When GeSe6Sn5 (#12) is calculated with AM05 (remark: doubtful: it includes the strain energy of another functional's geometry), the heat of formation is -0.39 eV per atom. We ran WC on Al3Co4Ge (#47) and found that its heat of formation is -0.47 eV per atom. When Au2Ba2LuTe6Y (#12) is calculated with r²SCAN (remark: doubtful: it includes the strain energy of another functional's geometry), the heat of formation is -1.41 eV per atom. When InIr2Sc (#225) is calculated with optB88-vdW, the heat of formation is -0.67 eV per atom. When Na2HgSnCl6 (R3) is calculated with WC, the heat of formation is -1.49 eV per atom. We ran r²SCAN on GeHfO4 (#65) and found that its heat of formation is -2.80 eV per atom. When AuBa (#62) is calculated with r²SCAN, the heat of formation is -0.80 eV per atom. We ran r2SCAN+SOC on CaHfN2 (I41/amd) (remark: doubtful: it includes the strain energy of another functional's geometry) and found that its heat of formation is -1.70 eV per atom. We ran MS2 on Ge2Ru2Sr (#139) and found that its heat of formation is -0.48 eV per atom. When FeNi3Si2 (#187) is calculated with PBEsol, the heat of formation is -0.49 eV per atom. When Tb2Gd2Fe3C6 (R-3m) is calculated with PBE+U, the heat of formation is 0.50 eV per atom. When IrMo8 (#139) is calculated with PET-OMat-S (machine-learned potential), the heat of formation is 0.05 eV per atom. When Co4FeZn (#12) is calculated with PBEsol, the heat of formation is 0.01 eV per atom. When SnGe4S2Te3 (Cm) is calculated with r²SCAN (remark: doubtful: it includes the strain energy of another functional's geometry), the heat of formation is -0.09 eV per atom. When Ca4LiSn2 (R-3m) is calculated with PBEsol, the heat of formation is -0.57 eV per atom. We ran SevenNet-l3i5+D3(BJ) (machine-learned potential) on C8H21NO4Se (#2) and found that its heat of formation is -0.34 eV per atom. We ran BLYP on AgScSe4Sn2 (#1) (remark: doubtful: it includes the strain energy of another functional's geometry) and found that its heat of formation is -0.75 eV per atom. We ran BEEF-vdW on Bi4Br2CaO6 (#139) and found that its heat of formation is -1.54 eV per atom. We ran SevenNet-l3i5 (machine-learned potential) on PbFCl-type ClGdO and found that its heat of formation is -3.07 eV per atom. Experimentally, it has a formation enthalpy of -980.7 kJ/mol (powder, average of published experimental values). When In2Se5Sr2 (#46) is calculated with SevenNet-0 (machine-learned potential), the heat of formation is -1.17 eV per atom. We ran PBEsol on In3SrZn (#107) and found that its heat of formation is -0.34 eV per atom. We ran PET-OMAD-S (machine-learned potential) on CN2Ti3W (#44) and found that its heat of formation is -1.25 eV per atom. When PbMoF6 (P312) is calculated with RPA@r2SCAN, the heat of formation is -2.42 eV per atom. We ran r²SCAN on RuIrCo (P3m1) (remark: doubtful: it includes the strain energy of another functional's geometry) and found that its heat of formation is 0.04 eV per atom. When α-Fe2O3 (R-3c) is calculated with r²SCAN, the heat of formation is -1.54 eV per atom. In experiments on Fe2O3 (R-3c), the formation enthalpy is -824.2 kJ/mol, or -1.708 eV/atom. We ran r²SCAN on MnCoFe6Pt2Ni6 (Cm) and found that its heat of formation is -0.08 eV per atom. We ran AM05 on YPt2Sn (P63/mmc) (remark: doubtful: it includes the strain energy of another functional's geometry) and found that its heat of formation is -1.00 eV per atom. We ran HSE06 on cubic perovskite AgNiF3 (Pm-3m) and found that its heat of formation is -1.91 eV per atom. When TaCo2Pd (Pmmn) is calculated with PBEsol, the heat of formation is -0.22 eV per atom. When F6HoNaRb2 (#87) is calculated with PBEsol, the heat of formation is -3.28 eV per atom. When Al2InMgZn (#107) is calculated with r2SCAN+SOC, the heat of formation is 0.02 eV per atom. We ran r²SCAN on OTi6 (#162) and found that its heat of formation is -0.89 eV per atom.